First-principles data

With vdW-DF2, we obtain for ordered AlP₀.₂As₀.₄Sb₀.₄ (Imm2) a theoretical smallest direct gap of 1.219 eV. With r2SCAN meta-GGA, we obtain for magnesium selenide (P4₂/mnm) (strained +2.25% in shear between [001] and [110]) a theoretical smallest direct gap of 3.286 eV. In experiments on unstrained MgSe (zinc blende, F-43m), the band gap is 4.05 eV (300 K). Calculations on ordered Zn₀.₅Cd₀.₅GeP₁.₅As₀.₅ (P1) with SG4 yield a theoretical smallest direct gap of 0.746 eV. With DFT (PBEsol), we obtain for AlKSe₂ (C2) a theoretical smallest direct gap of 2.784 eV. Calculations on ordered Sn₀.₂Si₀.₃Ge₀.₅ (R3m) with HISS+SOC yield a theoretical smallest direct gap of 0.401 eV. With MVS, we obtain for MgSe₂ (Pnnm) (using the MgTe₂ cell parameters) a theoretical smallest direct gap of 1.605 eV. With HSE06+D3(BJ), we obtain for As₂SnSe₅ (P1) a theoretical smallest direct gap of 1.878 eV. Calculations on Li₃H₂F (P3̄m1) with HSE06 hybrid DFT yield a theoretical smallest direct gap of 5.465 eV. Calculations on Cu2SiS3 (Cmc21) with HISS+SOC yield a theoretical smallest direct gap of 3.059 eV. In experiments on Cu2SiS3 (Cc), the band gap is 2.56 eV (powder). With HSE06 hybrid DFT, we obtain for Ba₂NF (R3̄m) a theoretical smallest direct gap of 1.910 eV. Calculations on NaLi2BiCl6 (R3) (on the lattice of NaLi2BiBr6) with TASK yield a theoretical smallest direct gap of 5.406 eV. Calculations on ordered Cd₀.₂₅Zn₀.₇₅Se₀.₅Te₀.₅ (Pm) ((010) biaxial strain, ε_∥ = -3.6%, ε_⊥ = 0) with HSE06 hybrid DFT yield a theoretical smallest direct gap of 1.638 eV and a mean in-plane stress (negative in compression) of -5.030 GPa.